Simulation summary

Task: estimate the LDA result for Ru3Co5 (Pmm2) (+1.5% biaxial strain in the (010) plane).
Answer: lattice constant a 3.572 Å, lattice constant b 4.991 Å, lattice constant c 5.057 Å, density 11.01 g/cm³, mean distance to the nearest neighbour 2.443 Å and shortest distance from Co to its first shell of neighbours 2.430 Å

Q: What does r2SCAN give for Ti2W2AlC3 (P3m1) (+2% uniaxial strain along [0001])?
A: The lattice constant a is 3.035 Å, the lattice constant c is 24.19 Å, the density is 9.058 g/cm³, the mean distance to the nearest neighbour is 2.219 Å, the shortest distance from C to its first shell of neighbours is 2.073 Å and the longest distance from C to its first shell of neighbours is 2.227 Å.

Task: estimate the r2SCAN result for hexagonal close-packed Rh.
Answer: volume 14 Å³ per atom
In experiments on Rh (Fm-3m), the volume is 13.75 Å³/atom (diffraction).

Task: estimate the PBE+D2 result for orthorhombic Co$_7$Mn (Cmm2, orthorhombic).
Answer: density of states within about 0.2 eV of the Fermi level 1.106 states/eV per atom, spin polarisation near the Fermi level -41.18 % and largest spin moment on one atom 2.652 μB